SrMg3SiN4 [I41/a] by HSE06 hybrid DFT → mean atomic volume 12.4 A^3/atom [experiment: volume 12.40 Å³/atom (293 K, diffraction)]
hexagonal Pm3Er [No. 194] by PBEsol, quasi-harmonic to first order → average linear thermal expansion coefficient at 300 K (PBEsol) 6.9 10⁻⁶/K, average αL (PBEsol, 300–1000 K) 7.8 10⁻⁶/K, average Grüneisen parameter at 300 K (PBEsol) 0.59, thermal pressure coefficient αK_T at 300 K (PBEsol) 0.79 MPa/K